First-principles data

Pb2TiHfO6 in P4/mmm (at 2 GPa) was studied in PBEsol, where its average volume per atom equals 13.0 Å³ per atom.
Within rVV10, WMoO6 in P21/m (+2% biaxial strain in the (001) plane, other dimensions held) is found to have an electron effective mass of 0.79 m0.
orthorhombic MgGdCu5 in #62 was studied in PBE+U, where its a-axis length equals 8.247 Å, its cell length b equals 5.092 Å and its c-axis length equals 10.52 Å.
Cu5Pt3 in P-6m2 was studied in PBE, where its average volume per atom equals 14.3 Å³ per atom.
Within LDA, monoclinic ZrCl4 in #13 (-3% uniaxial strain along [010]) is found to have a calculated E_g^dir of 3.297 eV.
Within r2SCAN, tetragonal Pb4C3Ge in #115 (-1% biaxial strain in the (001) plane) is found to have a N(E) within ~0.2 eV of E_F of 0.157 states/eV per atom and a half-trace of the in-plane stress tensor (compression negative) of -1.072 GPa.
Within PBE, an ultrathin sheet of HfSSe is found to have a conduction band minimum below the vacuum level of 4.97 eV.
Within PET-MAD-S 1.6 (machine-learned potential), rhombohedral GaAs in #166 is found to have a B_0 of 62 GPa. Measurements on GaAs (cubic, F-43m) find a bulk modulus of 75 GPa.
Within HSEsol, rhombohedral Mn4O3S3 in #155 is found to have a net magnetic moment μ of 0.00 Bohr magnetons per atom.
gupeiite (Fe3Si) was studied in vdW-DF2, where its N(E) within ~0.2 eV of E_F equals 0.683 states/eV per atom, its mean Fermi speed equals 2.770 10⁵ m/s, its spin polarisation near the Fermi level equals -14.23 % and its maximum local spin moment equals 2.513 Bohr magnetons. As measured, Fe3Si (Fm-3m) has an ordered moment of 2.2 μB (D0_3 (AlFe3 type), for Fe, 0 K, C site).
Within PBE, LN-type ZnSnO3 is found to have a mass density of 6.585 g/cm³, a mean nearest-neighbour (NN) spacing of 2.027 Å, an a-axis length of 5.342 Å, a c-axis length of 14.21 Å and a minimum distance from Sn to any other atom of 2.072 Å. Measurements on ZnSnO3 (R3c) find a = 5.262, c = 14.003 Å (powder).
Within r2SCAN+D4, tetragonal Ga2NSb in #115 is found to have a mean Fermi speed of 6.245 10⁵ m/s.
Within SevenNet-0+D3(BJ) (machine-learned potential), rhombohedral SrCa2Zr2Nb2O12 in #166 is found to have an average volume per atom of 14.2 Å³ per atom.
Within PBE, Hf5Al2C3 in R-3m is found to have an a-axis length of 3.284 Å, a c-axis length of 51.10 Å, a mass density of 10.26 g/cm³, a mean nearest-neighbour (NN) spacing of 2.411 Å, a distance from carbon to the closest atom in its first coordination shell of 2.230 Å and a longest C bond length in the first coordination shell of 2.349 Å.
tetragonal FeCo3 in #123 was studied in r2SCAN, where its N(E) within ~0.2 eV of E_F equals 0.677 states/eV per atom, its mean Fermi speed equals 4.310 10⁵ m/s, its spin polarisation near the Fermi level equals -65.08 % and its maximum local spin moment equals 2.815 Bohr magnetons.
Within PBEsol, hexagonal Al3Sn in #194 is found to have a softest optical mode frequency at q = 0 (negative if unstable) of 43.25 cm-1.